First-principles data

orthorhombic Zn$_3$S$_2$Se (#21)
functional: MACE-MPA-0+D3(BJ) (machine-learned potential)
cell volume per atom: 18.7 Å3/atom

CuS2 (Pnnm), +1% uniaxial strain along [100]
functional: PET-OMat-S (machine-learned potential)
cell volume per atom: 16.7 Å3/atom
experiment: unstrained CuS2 (P21): volume = 15.46 Å³/atom (293 K, diffraction)

WMo3S8 (Pmm2), -0.75% biaxial strain in the (010) plane
functional: r²SCAN+D3(BJ)
cell volume per atom: 17.7 Å3/atom

tetragonal TlAlSe$_2$ (#140), +1.5% biaxial strain in the (100) plane
functional: LDA
cell volume per atom: 24.6 Å3/atom

monoclinic In$_2$AlBN$_4$ (#8)
functional: PET-OMAD-S (machine-learned potential)
cell volume per atom: 11.5 Å3/atom

trigonal TiSiC$_2$ (#156)
functional: PBEsol
cell volume per atom: 11.6 Å3/atom

CsCl-type CoAl
functional: PBE
cell volume per atom: 11.6 Å3/atom

orthorhombic Ti$_4$NbN$_5$ (#71)
functional: PET-OMat-S (machine-learned potential)
cell volume per atom: 9.9 Å3/atom